Crystal, Symmetry, experimental value, Theory, Result
grumiplucite (Bi2HgS4), -, volume 25.32 Å³/atom (diffraction), DFT-r2SCAN, cell volume per atom 26.2 Å3/atom
ordered Ba0.5Sr0.5RhSn, "P4/nmm, No. 129", -, DFT-r2SCAN, magnetic moment per atom 0.00 μ_B/atom
ClFO, "Cc, No. 9", -, "diffusion Monte Carlo on cohesion (with LDA's fixed nodes, against r2SCAN+rVV10)", change in cohesive energy on going from DFT to diffusion QMC -0.29 eV/atom
O2PdS2Sc2, "C2/m, No. 12", -, DFT-r2SCAN, formation energy -2.40 eV/atom
FeGaO5Sr2, "Ima2, No. 46", -, DFT-PBEsol, largest atom-resolved magnetic moment 2.76 μ_B; saturation magnetization 0.00 T; magnitude of the spin polarization at the Fermi level 0.0 %; energy change from FM to the most stable non-FM ordering -7 meV per magnetic atom
C2Ta2Te2W, "P-3m1, No. 164", -, r2SCAN+rVV10, magnetic moment per atom 0.00 μ_B/atom
CuKMnS3, "Cmcm, No. 63", -, DFT-PBE, cell volume per atom 20.2 Å3/atom
MgGa2Se4, I-4, -, DFT-r2SCAN, formation energy -0.94 eV/atom